First-principles data

A neutral N interstitial in Ca4Mg (space group Cc) (30-atom cell) was studied in r2SCAN+D3(BJ), where its electronic density of states near the Fermi level (within about 0.4 eV) equals 0.954 states/eV per atom.

TiPd2Zn3 (space group P4mm) was studied in DFT-HSE06, where its electronic density of states near the Fermi level (within about 0.4 eV) equals 0.349 states/eV per atom, its spin polarisation in the vicinity of the Fermi level equals 13.11 % and its largest atomic spin magnetic moment equals 0.791 μ_B.

Within DFT-HSE06, neutral H in an interstitial position (H_i) in W2VB2 (space group No. 127) (30-atom cell) is found to have an electronic density of states near the Fermi level (within about 0.4 eV) of 0.327 states/eV per atom.

Sn2Nb2S7Se (space group No. 156) was studied in BEEF-vdW, where its electronic density of states near the Fermi level (within about 0.4 eV) equals 0.344 states/eV per atom.

Within DFT-r2SCAN, NbVO4 (space group No. 119) (remark: doubtful: the average over energy may be far from the value at the Fermi level itself, and can even change the other way) is found to have an electronic density of states near the Fermi level (within about 0.4 eV) of 0.380 states/eV per atom.

Cd substituting for Cu (next to 3 Al, 3 Co, 1 Cu and 4 Hf) in Hf2CoCu3Al2 (space group P3m1) (1 in 12) was studied in DFT-r2SCAN, where its electronic density of states near the Fermi level (within about 0.4 eV) equals 0.444 states/eV per atom.

Within MS1, a Bi dopant on an Y site (Bi_Y) (next to 6 Se) in Y4Se3S (space group No. 221) (1 in 16) (remark: doubtful: the average over energy may be far from the value at the Fermi level itself, and can even change the other way) is found to have an electronic density of states near the Fermi level (within about 0.4 eV) of 0.463 states/eV per atom.

A Li dopant on a Cu site (Li_Cu) in CoFeCuGe2 (space group No. 51) (12.5% Li) was studied in r2SCAN+rVV10, where its electronic density of states near the Fermi level (within about 0.4 eV) equals 0.548 states/eV per atom.

A Mg dopant on a Ti site (Mg_Ti) in Ni9Ti2Zr (space group No. 12) (1 in 6) was studied in DFT-PBEsol, where its electronic density of states near the Fermi level (within about 0.4 eV) equals 0.747 states/eV per atom.

Within DFT-HSE06, AlB2-type CrB2 is found to have an electronic density of states near the Fermi level (within about 0.4 eV) of 0.175 states/eV per atom, a spin polarisation in the vicinity of the Fermi level of 15.72 % and a largest atomic spin magnetic moment of 2.433 μ_B. In the lab, it shows an ordered moment of 0.5 μB (for Cr, in a cycloidal order, by neutron scattering, on a very thin sample).

AlAu3Pd (space group No. 12) was studied in DFT-r2SCAN, where its electronic density of states near the Fermi level (within about 0.4 eV) equals 0.290 states/eV per atom.

Within WC, a Cd dopant on a Mg site (Cd_Mg) (site 3 of 3) in Pt3ZrMg2 (space group No. 164) (1 in 12) is found to have an electronic density of states near the Fermi level (within about 0.4 eV) of 0.495 states/eV per atom.

Within HSE03, Ni2La3N3SbP (space group No. 63) is found to have an electronic density of states near the Fermi level (within about 0.4 eV) of 0.245 states/eV per atom and a mixing enthalpy with respect to I4/mmm La3Ni2N3P2 and I4/mmm La3Ni2N3Sb2 of 15.90 meV per atom.

Within DFT-HSE06, Pd substituting for Co (site 2 of 4) in Zr3Co8In (space group P3m1) (1 in 24) is found to have an electronic density of states near the Fermi level (within about 0.4 eV) of 0.386 states/eV per atom, a spin polarisation in the vicinity of the Fermi level of 2.27 %, a total spin moment per cell of 35.96 μ_B and a largest atomic spin magnetic moment of 2.057 μ_B.

Within EV93, neutral Pb on the Si site (Pb_Si) (site 4 of 5) in PbSi5Ge6 (space group No. 156) (36-atom cell) is found to have an electronic density of states near the Fermi level (within about 0.4 eV) of 0.155 states/eV per atom.

Fe3Si (space group No. 225) was studied in TM, where its electronic density of states near the Fermi level (within about 0.4 eV) equals 0.866 states/eV per atom, its spin polarisation in the vicinity of the Fermi level equals 16.91 % and its largest atomic spin magnetic moment equals 2.462 μ_B. In experiments on it, the ordered moment is 1.2 μB (for Fe).

Within DFT (LDA), a Ga dopant on a B site (Ga_B) in beta-WB (space group No. 63) (1 in 14) is found to have an electronic density of states near the Fermi level (within about 0.4 eV) of 0.387 states/eV per atom.

A neutral In monovacancy (V_In) in InHf4GeN2 (space group No. 187) (32-atom cell) was studied in vdW-DF3-opt2, where its electronic density of states near the Fermi level (within about 0.4 eV) equals 0.439 states/eV per atom.

Within DFT-PBEsol, L12 Ir3Ti is found to have an electronic density of states near the Fermi level (within about 0.4 eV) of 0.702 states/eV per atom.

A Zr dopant on a Ti site (Zr_Ti) (site 1 of 5) in Ta3Ti5N4 (space group No. 99) (1 in 20) was studied in r2SCAN+SOC, where its electronic density of states near the Fermi level (within about 0.4 eV) equals 0.647 states/eV per atom.

A neutral Au interstitial in Au3In4 (space group C2/m) (28-atom cell) was studied in DFT-r2SCAN, where its electronic density of states near the Fermi level (within about 0.4 eV) equals 0.328 states/eV per atom.

Within r2SCAN+SOC, La6As2P3Se (space group No. 2) is found to have an electronic density of states near the Fermi level (within about 0.4 eV) of 0.223 states/eV per atom.

Within DFT-r2SCAN, Fe2YbGe2 (space group No. 139) (remark: doubtful) is found to have an electronic density of states near the Fermi level (within about 0.4 eV) of 2.394 states/eV per atom and a spin polarisation in the vicinity of the Fermi level of -0.22 %.

Within DFT-HSE06, Sc3Bi2Se (space group C2/m) is found to have an electronic density of states near the Fermi level (within about 0.4 eV) of 0.349 states/eV per atom.